{"formula": "Co3Ge2", "sg": "R-3m", "xc": "optB88-vdW", "total magnetic moment per atom [μ_B/atom]": 0.22}
{"formula": "FeBe3", "sg": "P4/mmm", "case": "+1.6% uniaxial strain along [110], other dimensions held", "xc": "DFT-PBEsol", "remark": "not the ground state", "total magnetic moment per atom [μ_B/atom]": 0.00}
{"formula": "Li3UO4", "sg": "I4/mmm", "case": "+1% uniaxial strain along [100]", "xc": "HISS", "total magnetic moment per atom [μ_B/atom]": 0.12}
{"formula": "TiCd2", "sg": "P6/mmm", "xc": "rSCAN", "total magnetic moment per atom [μ_B/atom]": 0.48}
{"formula": "hexagonal FeGe", "sg": "P6/mmm", "case": "+3% biaxial strain in the (10-10) plane", "xc": "DFT-r2SCAN", "total magnetic moment per atom [μ_B/atom]": 1.17, "observed": "unstrained FeGe (cubic B20, P213): saturation moment per atom 0.5 μB"}
{"formula": "FeNiCu2", "sg": "P4mm", "xc": "DFT-r2SCAN", "total magnetic moment per atom [μ_B/atom]": 0.87}
{"formula": "stannite Cu2MnSnSe4", "sg": "I-42m", "xc": "DFT (LDA)", "total magnetic moment per atom [μ_B/atom]": 0.61}
{"formula": "Fe3Al2Ge", "sg": "P-3m1", "case": "on the lattice of Fe3Al2Si", "xc": "DFT-r2SCAN", "total magnetic moment per atom [μ_B/atom]": 0.17}
{"formula": "NiPt3", "sg": "Pm-3m", "case": "on the lattice of TaPt3", "xc": "DFT-HSE06", "total magnetic moment per atom [μ_B/atom]": 0.70}
{"formula": "AgCuF6", "sg": "P312", "case": "+3.6% shear strain between [11-20] and [1-100]", "xc": "DFT-HSE06", "total magnetic moment per atom [μ_B/atom]": 0.00}
{"formula": "cubic SrFeO3", "case": "+1.5% uniaxial strain along [001]", "xc": "DFT-r2SCAN", "total magnetic moment per atom [μ_B/atom]": 0.79, "observed": "unstrained SrFeO3 (Pm-3m): saturation moment per atom 0.7 μB (in a saturating field, 4 K, pulsed-field magnetization along [111])"}
{"formula": "Pt7Ni2", "sg": "P-31m", "case": "+2.4% biaxial strain in the (11-20) plane", "xc": "DFT-PBEsol", "total magnetic moment per atom [μ_B/atom]": 0.36}